{"formula": "B1 magnesium oxide", "observed": "highest zone-centre phonon 396 cm⁻¹ (rocksalt, single crystal, 300 K, infrared spectroscopic ellipsometry)", "xc": "PBEsol", "remark": "without LO-TO splitting", "highest Γ-point phonon frequency [cm⁻¹]": 388}
{"formula": "ScYN₂", "sg": "P4/mmm", "case": "uniaxially strained by -1.5% along [100]", "xc": "PBE", "remark": "without LO-TO splitting", "highest Γ-point phonon frequency [cm⁻¹]": 512}
{"formula": "SrCaZr2O6", "sg": "P4/mmm", "xc": "rigid-ion Morse (force field)", "remark": "without LO-TO splitting", "highest Γ-point phonon frequency [cm⁻¹]": 950}
{"formula": "yttrium orthoaluminate", "sg": "R-3c", "case": "(0001)-plane biaxial strain: +0.75%", "xc": "PBEsol", "remark": "without LO-TO splitting", "highest Γ-point phonon frequency [cm⁻¹]": 749}
{"formula": "GaAlSb2", "sg": "P3m1", "xc": "PBE+D3(BJ)", "remark": "without LO-TO splitting", "highest Γ-point phonon frequency [cm⁻¹]": 320}
{"formula": "PtGeSTe", "sg": "R3m", "xc": "r²SCAN", "remark": "without LO-TO splitting", "highest Γ-point phonon frequency [cm⁻¹]": 221}
{"formula": "indium suboxide", "sg": "Pn-3m", "case": "P = 2 GPa", "xc": "PET-OMat-S (machine-learned potential)", "remark": "without LO-TO splitting", "highest Γ-point phonon frequency [cm⁻¹]": 293}
{"formula": "CdFeO2", "sg": "P4/mmm", "xc": "rev-vdW-DF2", "remark": "without LO-TO splitting", "highest Γ-point phonon frequency [cm⁻¹]": 561}
{"formula": "NiAs-type molybdenum mononitride", "sg": "P6₃/mmc", "case": "uniaxially strained by +1% along [0001]", "xc": "PBEsol", "remark": "without LO-TO splitting", "highest Γ-point phonon frequency [cm⁻¹]": 568}
{"formula": "Mo₃WS₅Se₃", "sg": "Pm", "xc": "PBE+D3(BJ)", "remark": "without LO-TO splitting", "highest Γ-point phonon frequency [cm⁻¹]": 448}
{"formula": "PtHfSe₄", "case": "two-dimensional crystal", "xc": "PET-OMat-S (machine-learned potential)", "remark": "without LO-TO splitting", "highest Γ-point phonon frequency [cm⁻¹]": 220}
{"formula": "ordered In₀.₇₅Ga₀.₂₅P", "sg": "P-43m", "xc": "PET-OMAD-S (machine-learned potential)", "remark": "without LO-TO splitting", "highest Γ-point phonon frequency [cm⁻¹]": 326}
{"formula": "Ru₇Nb₅TaTi", "sg": "Amm2", "xc": "PET-MAD-S 1.6 (machine-learned potential)", "remark": "without LO-TO splitting", "highest Γ-point phonon frequency [cm⁻¹]": 249}
{"formula": "C", "sg": "Fd-3m", "case": "-1.5% biaxial strain in the (001) plane", "observed": "unstrained C (diamond, Fd-3m): highest zone-centre phonon 1332.3 cm⁻¹ (Raman)", "xc": "r2SCAN+D3(BJ)-ATM", "remark": "without LO-TO splitting", "highest Γ-point phonon frequency [cm⁻¹]": 1368}
{"formula": "YCaNa₃Se₄", "sg": "P-43m", "xc": "PBE", "remark": "without LO-TO splitting", "highest Γ-point phonon frequency [cm⁻¹]": 257}
{"formula": "wurtzite InN", "sg": "P63mc", "case": "+0.75% shear strain between [11-20] and [0001]", "observed": "InN (F-43m): highest zone-centre phonon 457 cm⁻¹ (film, Raman scattering)", "xc": "PBEsol", "remark": "without LO-TO splitting", "highest Γ-point phonon frequency [cm⁻¹]": 561}